Formula; Symmetry; Method; Remark; Static permittivity; observed
Mg3ZnCd2S3Se3; P31m; GGA-PBEsol; -; 8.5; -
ZrP2S6; P42/m; r²SCAN; -; 8.8; -
TiO2; P63/mmc; GGA-PBEsol; -; 7.0; TiO2 (tetragonal): static permittivity = 100 (at 1 MHz)
Na3LiBrCl3; R3m; GGA-PBE; -; 4.1; -
Na2PdH4; I4/mmm; GGA-PBEsol; -; 7.1; -
B6P5N; P31m; GGA-PBE; doubtful; 9.3; -
HfSnSiGeO8; I-4m2; GGA-PBEsol; -; 15.6; -
HfTiO4; P21/m; GGA-PBEsol; -; 24.1; HfTiO4 (alloy, Pbcn): static permittivity = 33 (293 K, dielectric measurement at 1 kHz)
Cs2NaAlH6; Fm-3m; GGA-PBEsol; -; 9.2; -
ordered Si1.5Ge1.5N4; Pm; GGA-PBE; -; 9.1; -
zinc blende AlAs; F-43m; GGA-PBEsol; -; 11.6; static permittivity = 10.1 (zincblende, 300 K)
YSc2InN4; I-4m2; GGA-PBEsol; doubtful; 72.2; -
YInAl2O6; R3; GGA-PBE; -; 15.8; -
wurtzite BeO; -; GGA-PBE; -; 7.3; static permittivity = 6.9
Ga4P2SbAs; I-4; r²SCAN+D3(BJ)-ATM; doubtful; 13.1; -
GaBP2; P3m1; GGA-PBE; doubtful; 11.1; -
Hf3SeS5; P31m; PBE+D3(BJ); -; 31.8; -
ScF3; R-3c; GGA-PBEsol; -; 8.3; -
Hf2TiGeO8; P2; GGA-PBEsol; -; 16.4; -
KMgAs; P4/nmm; GGA-PBEsol; doubtful; 12.0; -
ordered In0.5Al0.5P0.75As0.25; Pmm2; r²SCAN; -; 11.3; -
TiGeO4; Cmmm; GGA-PBE; doubtful; 146.0; -
RbO3Br; R3m; r²SCAN+D4; -; 5.8; -
MgZnSSe; Cm; GGA-PBE; -; 8.8; -
Si2COS; Cc; GGA-PBEsol; -; 8.8; -
CsRbSnCl6; F-43m; r²SCAN; -; 6.2; -
Sc3InGa2N6; R3; r²SCAN+D3(BJ); -; 12.4; -
ordered In0.75Ga0.25Se0.25S0.75; Pm; PBE+D3(BJ); doubtful; 10.2; -
Au3NbSe2S2; Cmm2; GGA-PBE; doubtful; 8.5; -
MgZn2S2Se; P3m1; GGA-PBE; -; 9.0; -
CaCN2; C2/m; GGA-PBEsol; -; 8.1; -
CsRbPtCl6; F-43m; GGA-PBEsol; -; 6.2; -